{"formula": "cadmium nickel oxide CdNi2O4", "sg": "Fd-3m", "case": "+0.75% biaxial strain in the (110) plane", "xc": "PBEsol", "magnetic moment [Bohr magnetons per atom]": 0.28}
{"formula": "GaP", "sg": "Fm-3m", "case": "on the lattice of InP", "xc": "PBEsol+D3", "N(E) within ~0.2 eV of EF [states/eV per atom]": 0.651, "average electron speed at the Fermi level [10⁵ m/s]": 7.540}
{"formula": "Co2RuSi6", "sg": "P-3m1", "xc": "MACE-MPA-0 (machine-learned potential)", "lowest optical-branch frequency at the BZ center (negative for an imaginary mode) [cm⁻¹]": 79.82}
{"formula": "Ni2ZnP2O8", "sg": "Fddd", "xc": "PBE+U", "cell length a [Å]": 6.690, "b [Å]": 11.33, "c lattice constant [Å]": 15.69}
{"formula": "ordered ThNBr0.5Cl0.5", "sg": "P21/m", "case": "-3% biaxial strain in the (001) plane", "xc": "PBE0", "calculated VBM–CBM gap [eV]": 4.19}
{"formula": "BaCd2CSe", "sg": "P3m1", "case": "-1% biaxial strain in the (0001) plane", "xc": "r2SCAN", "calculated VBM–CBM gap [eV]": 0.22}
{"formula": "KScO2", "sg": "R-3m", "case": "+1.6% biaxial strain in the (0001) plane", "xc": "PBE", "strain component in the direction normal to (0001) [%]": -0.613}
{"formula": "intermetallic NbW", "sg": "Pm-3m", "xc": "PBE", "theoretical density [g/cm^3]": 13.57, "average nearest-neighbor distance [Å]": 2.802, "cell length a [Å]": 3.235, "average distance from the Nb site to its 8 nearest neighbors [Å]": 2.802}
{"formula": "lead mercury sulfide PbHgS2", "sg": "P-6m2", "xc": "r2SCAN+rVV10", "theoretical density [g/cm^3]": 6.095, "average nearest-neighbor distance [Å]": 2.578, "cell length a [Å]": 4.159, "c lattice constant [Å]": 17.16, "average distance from the Hg site to its 3 nearest neighbors [Å]": 2.433}
{"formula": "intermetallic AuCu2In3", "sg": "P-3m1", "xc": "LAK", "mean atomic volume [A^3/atom]": 21.5}
{"formula": "cinnabar-phase CdTe", "case": "-3% biaxial strain in the (10-10) plane", "xc": "PBE", "mean atomic volume [A^3/atom]": 31.0, "experimental value": "unstrained CdTe (F-43m): volume = 34.01 Å³/atom (diffraction)"}
{"formula": "Ba2TaTiO6", "sg": "Fm-3m", "xc": "SevenNet-l3i5 (machine-learned potential)", "formation energy from the elements [eV atom⁻¹]": -3.02}